| crystal | symmetry | system | measured | functional | remark | result |
|---|---|---|---|---|---|---|
| rhombohedral BiAlO3 | R3c | - | - | r2SCANh | - | calculated width of the largest electronic gap close to EF 4.225 eV; calculated ε(lowest unoccupied) − ε(highest occupied) 4.225 eV |
| PdSe2 | Pa-3 | (010) surface, 15.0 Å film | PdSe2 (puckered pentagonal layered, Pbca): work function 4.88 eV (film, 20 layers, Kelvin probe force microscopy) | vdW-DF-cx | - | work function 4.97 eV |
| BaPdAg2Ga4 intermetallic | R-3m | (10-10) face, film 3.8 angstroms in thickness | - | DFT-HSE06 | doubtful: it includes the strain energy of another functional's geometry | surface energy per unit area 0.79 J m⁻² |
| NbWSe4 | Pm | - | - | DFT (LDA) | - | electronic DOS in a window of about ±0.4 eV centered on the Fermi energy 0.486 states/eV per atom |
| Cd2OS(110) | I-42d | film 3.9 angstroms in thickness | - | DFT-PBEsol | doubtful: this method may have relaxed the cell to another structure than the given one | ionization energy 6.00 eV |
| Sc4SiSe3 | I4/mmm | neutral Se vacancy (site 2 of 2), 32-atom cell | - | DFT-PBEsol | - | electronic DOS in a window of about ±0.4 eV centered on the Fermi energy 0.426 states/eV per atom |
| Na3MoO3F3 | R3 | neutral Na monovacancy (V_Na) (site 3 of 3), 30 atoms per supercell, pure elements as reference | - | r2SCAN+D3(BJ)-ATM | - | energy of formation 6.10 eV |
| Ge5Te6 | C2/m | In-for-Ge substitution (In_Ge) (site 2 of 3), substitution level 1/15 | - | DFT (LDA) | - | electronic DOS in a window of about ±0.4 eV centered on the Fermi energy 0.439 states/eV per atom |